Computed values

Calculations on cubic germanium monoselenide with DFT-r2SCAN yield a longitudinal sound speed in the polycrystalline material of 4.754 km/s, a shear sound speed (polycrystalline) of 2.938 km/s and a Debye temperature (elastic) of 343.6 K.
Calculations on rock salt muriate of potash [Fm-3m] with SevenNet-0 (machine-learned potential) yield a longitudinal sound speed in the polycrystalline material of 3.399 km/s, a shear sound speed (polycrystalline) of 1.864 km/s and a Debye temperature (elastic) of 194.2 K. When KCl (Fm-3m) is measured, the longitudinal speed of sound is 3.928 km/s (rock salt, single crystal, 297 K, Hill average of single-crystal elastic constants, resonance), the transverse speed of sound is 2.18 km/s (sylvite) and the Debye temperature is 233 K.
Calculations on cubic Be5Pd [F-43m] with CHGNet 0.3.0 (machine-learned potential) yield a longitudinal sound speed in the polycrystalline material of 6.196 km/s, a shear sound speed (polycrystalline) of 3.213 km/s and a Debye temperature (elastic) of 514.0 K.
With DFT-PBEsol, we obtain for cubic perovskite yttrium monoaluminate a longitudinal sound speed in the polycrystalline material of 8.694 km/s, a shear sound speed (polycrystalline) of 5.203 km/s and a Debye temperature (elastic) of 797.2 K. In experiments on YAlO3 (perovskite structure, Pnma), the longitudinal speed of sound is 8.12 km/s (polycrystal) and the transverse speed of sound is 4.57 km/s (polycrystal).
With EAM (force field), we obtain for L21-TiNi2Al a longitudinal sound speed in the polycrystalline material of 4.868 km/s, a shear sound speed (polycrystalline) of 1.992 km/s and a Debye temperature (elastic) of 279.0 K. When TiNi2Al (Fm-3m) is measured, the Debye temperature is 411 K (calorimetric, low-temperature specific heat).
With MACE-MPA-0 (machine-learned potential), we obtain for gamma-vanadium dihydride [Fm-3m] a longitudinal sound speed in the polycrystalline material of 7.956 km/s, a shear sound speed (polycrystalline) of 3.990 km/s and a Debye temperature (elastic) of 724.2 K.
With DFT-PBEsol, we obtain for B3P2As [Cmc21] a longitudinal sound speed in the polycrystalline material of 9.702 km/s, a shear sound speed (polycrystalline) of 6.271 km/s and a Debye temperature (elastic) of 889.8 K.
Calculations on metacinnabar (mercuric sulfide) (constrained to the CdS lattice) with DFT-PBE yield a longitudinal sound speed in the polycrystalline material of 3.284 km/s, a shear sound speed (polycrystalline) of 1.333 km/s and a Debye temperature (elastic) of 151.9 K. As measured, unstrained HgS (cinnabar, P3121) has a longitudinal speed of sound of 2.4 km/s and a transverse speed of sound of 1.27 km/s. As measured, unstrained HgS (phase not stated) has a Debye temperature of 152 K (calorimetric, extrapolated to 0 K).
Calculations on cubic HfNb2 [Fd-3m] with SevenNet-l3i5 (machine-learned potential) yield a longitudinal sound speed in the polycrystalline material of 3.796 km/s, a shear sound speed (polycrystalline) of 0.723 km/s and a Debye temperature (elastic) of 90.87 K.
Calculations on Mg3ZnS4 [Pm-3m] with SevenNet-0 (machine-learned potential) yield a longitudinal sound speed in the polycrystalline material of 6.194 km/s, a shear sound speed (polycrystalline) of 3.396 km/s and a Debye temperature (elastic) of 433.6 K.
With CHGNet 0.3.0 (machine-learned potential), we obtain for IrAl [Pm-3m] (on the lattice of NiAl) a longitudinal sound speed in the polycrystalline material of 6.551 km/s, a shear sound speed (polycrystalline) of 2.916 km/s and a Debye temperature (elastic) of 427.6 K.
With PET-OMat-S (machine-learned potential), we obtain for cubic Ca6SnBiN2 [Fm-3m] a longitudinal sound speed in the polycrystalline material of 5.169 km/s, a shear sound speed (polycrystalline) of 3.178 km/s and a Debye temperature (elastic) of 363.8 K.
Calculations on cubic RuRhGa2 [Fm-3m] with PET-OMAD-S (machine-learned potential) yield a longitudinal sound speed in the polycrystalline material of 5.530 km/s, a shear sound speed (polycrystalline) of 2.963 km/s and a Debye temperature (elastic) of 415.8 K.
Calculations on zinc-blende SiGe [F-43m] with GFN1-xTB (tight binding) yield a longitudinal sound speed in the polycrystalline material of 5.960 km/s, a shear sound speed (polycrystalline) of 3.287 km/s and a Debye temperature (elastic) of 382.7 K.
Calculations on body-centered cubic wolfram with MACE-MPA-0 (machine-learned potential) yield a longitudinal sound speed in the polycrystalline material of 5.462 km/s, a shear sound speed (polycrystalline) of 2.812 km/s and a Debye temperature (elastic) of 372.0 K. Measurements on it find a longitudinal speed of sound of 5220 m/s (298 K, annealed), a transverse speed of sound of 2870 m/s (bcc) and a Debye temperature of 310 K (bcc, mean value).
Calculations on L12 Pd3Pt with PET-OMAD-S (machine-learned potential) yield a longitudinal sound speed in the polycrystalline material of 4.442 km/s, a shear sound speed (polycrystalline) of 1.867 km/s and a Debye temperature (elastic) of 257.1 K.